[DFT (PBEsol)] Al3PSb2 in Pmm2: cell volume per atom = 25.9 Å³ per atom
[r2SCAN+SOC] BaZrS3 in C2/m: calculated energy band gap = 0.55 eV [lab value: BaZrS3 (Pnma): band gap = 1.78 eV (powder, diffuse reflectance)]